Task: estimate the DFT-r2SCAN result for C_P (site 4 of 8) in ordered Ta0.375Nb0.625P [Cm] (substituted fraction x = 1/16).
Answer: cell parameter a 15.12 Å, b lattice parameter 3.317 Å, c-axis length 11.87 Å, average distance from the dopant site to its 6 nearest neighbors 2.395 Å and per-atom volume change ΔV/V_0 -1.589 %

Q: What does DFT-r2SCAN give for ZrAuCu [I4mm]?
A: The electronic density of states near the Fermi level (within about 0.2 eV) is 0.526 states/eV per atom and the average Fermi velocity is 2.302 10⁵ m/s.

Q: What does DFT-HSE06 give for Ir_As in tetragonal Cu3AsS4 (substituted fraction x = 1/4)?
A: The electronic density of states near the Fermi level (within about 0.4 eV) is 0.031 states/eV per atom.

Q: What does DFT-PBEsol give for neutral V_U in U2O2Te [I4/mmm] (25 atoms/cell)?
A: The mean radial shift ⟨Δr⟩ of the defect's first neighbours (negative if inward) is 0.157 Å and the maximum atomic displacement in the host lattice is 0.158 Å.

Task: estimate the DFT-HSE06 result for V9Te8 [P1] (remark: doubtful: it includes the strain energy of another functional's geometry).
Answer: enthalpy of formation -0.44 eV/atom

Q: What does AM05 give for Ir_Ti in ilmenite-type ZnTiO3 [R-3] (substituted fraction x = 1/8) (remark: doubtful: it includes the strain energy of another functional's geometry)?
A: The substitution energy is 8.02 eV.

Q: What does BLYP give for Ru5Co4Ni [P4/m]?
A: The electronic density of states near the Fermi level (within about 0.4 eV) is 1.359 states/eV per atom, the spin polarization near the Fermi level is -0.61 % and the maximum local spin moment is 0.758 Bohr magnetons.

Q: What does DFT-HSE06 give for the (001) surface of rock-salt ScAs [Fm-3m] (8.1 Å film) (remark: doubtful: it includes the strain energy of another functional's geometry)?
A: The surface formation energy is 0.72 J m-2.

Q: What does DFT-PBEsol give for neutral V_Al (next to 3 As and 1 Sb) in Al3AsSb2 [P63mc] (48 atoms/cell) (remark: doubtful: the moment doesn't fit the electron count, so bands are partly filled on this k-mesh)?
A: The total spin magnetic moment of the cell is 0.777 Bohr magnetons and the maximum local spin moment is 0.099 Bohr magnetons.

Q: What does DFT-r2SCAN give for neutral V_Au in Sr2Au [I4/mcm] (24 atoms/cell)?
A: The mean radial shift ⟨Δr⟩ of the defect's first neighbours (negative if inward) is 0.040 Å and the maximum atomic displacement in the host lattice is 0.076 Å.

Q: What does vdW-DF2 give for the (100) surface of W2Co3Pt4 [C2/m] (12.1 Å film) (remark: doubtful: it includes the strain energy of another functional's geometry)?
A: The surface formation energy is 2.07 J m-2.

Q: What does mBJ give for Zr2Ni2GaSb [I-42d]?
A: The calculated band gap E_g is 0.55 eV.

Q: What does DFT-PBEsol give for the (010) surface plane of Ru3CoNi2 [Cm] (d_slab = 6.5 Å)?
A: The magnetization M is 0.32 μ_B/atom.

Experiment gives CoPt (P4/mmm) an ordered moment of 1.7 μB (for Co, on a powder).
Q: What does BLYP give for fct CoPt?
A: The electronic density of states near the Fermi level (within about 0.4 eV) is 1.187 states/eV per atom, the spin polarization near the Fermi level is -59.67 % and the maximum local spin moment is 1.853 Bohr magnetons.

Q: What does DFT-HSE06 give for Si_C in Sc4CSn2 [I4/mmm] (substituted fraction x = 1/5)?
A: The calculated energy of the lowest unoccupied state relative to the highest occupied state is 0.000 eV.

Task: estimate the PET-OMat-S (machine-learned potential) result for CrMn2Ni [Fm-3m] (remark: without LO-TO splitting).
Answer: highest Γ-point phonon frequency 226 cm-1